ferrielectric CIPS by HSE => computed band gap 2.68 eV
Nb9O21(AsO4) (C2) by DD-RSH-CAM with spin-orbit coupling => computed band gap 4.80 eV
ordered Sr0.5Ca0.5Ga2O4 (#4) by HSE => computed band gap 4.72 eV
Mg3N4Tc (#31) by r²SCAN => computed band gap 0.00 eV
Rb2Te3 (Pnma) by HSE => computed band gap 1.38 eV
ordered Mg0.8Zn0.2Se (#4) by HSE => computed band gap 3.41 eV
K2Mg3P4Si (#72) by HSE => computed band gap 2.26 eV
CdRb2Se4Si (#121) by DD-r2SCANH with spin-orbit coupling => computed band gap 4.07 eV
1T-zirconium ditelluride by r2SCAN+rVV10 => computed band gap 0.00 eV
CaPbF6 (calcium hexafluoroplumbate) (#225) by r²SCAN => computed band gap 4.49 eV
GaAl4Sb5 (I-4) by r²SCAN => computed band gap 1.40 eV [measured: Al0.8Ga0.2Sb (alloy, F-43m): band gap = 1.49 eV (300 K, cast ingot, p-type 8.6e17 to 2.8e18 cm-3, optical)]
Ba2Lu2O5 (#46) by DD-r2SCANH with spin-orbit coupling => computed band gap 4.79 eV
AgCoF6 (P-1) by B3LYP => computed band gap 2.55 eV
CrIn3O6 (#206) by HSE => computed band gap 3.25 eV
CaCu2SSiTe3 (#8) by r2SCAN+rVV10 => computed band gap 1.16 eV
ClSbSr2 (#141) by r²SCAN => computed band gap 1.19 eV
S2Sc2Se (#71) by r2SCAN+rVV10 => computed band gap 1.51 eV
calcio-olivine (dicalcium silicate) by HSE => computed band gap 5.94 eV
AcGaO3 (#221) by r²SCAN => computed band gap 3.92 eV
KSr(CO3)F (potassium strontium carbonate fluoride) (#187) by HSE => computed band gap 5.91 eV [measured: optical gap = 6.36 eV (single crystal, UV transmission cut-off wavelength)]
FePV (#62) by r²SCAN => computed band gap 0.00 eV
zinc-blende MgSe (F-43m) by r2SCANh => computed band gap 3.86 eV [measured: band gap = 4.0 eV (zincblende)]
In2NiY (#63) by r2SCAN+rVV10 => computed band gap 0.00 eV
CsY3Cu2Te6 (C2/m) by HSE => computed band gap 1.07 eV
Er3Ga5O12 (Ia-3d) by HSE06+D3 (remark: 4f levels left out) => computed band gap 5.47 eV
BiLa3O7 (#63) by DD-r2SCANH with spin-orbit coupling => computed band gap 3.52 eV
InSe2Y (#166) by G0W0 with spin-orbit coupling => computed band gap 1.62 eV
B-type gadolinia by HSE => computed band gap 5.29 eV [measured: optical gap = 5.1 eV (roughly, at an unstated temperature, by electron energy-loss spectroscopy, on a thinned polycrystal)]
rutile tin dioxide (#136) by HSE => computed band gap 2.92 eV [measured: band gap = 3.7 eV (rutile)]
Ba2BiO6Y (#12) by HSE => computed band gap 3.92 eV
AlGePr (#109) by r²SCAN (remark: 4f levels left out) => computed band gap 0.00 eV
I-copper tungsten selenide by HSE => computed band gap 1.96 eV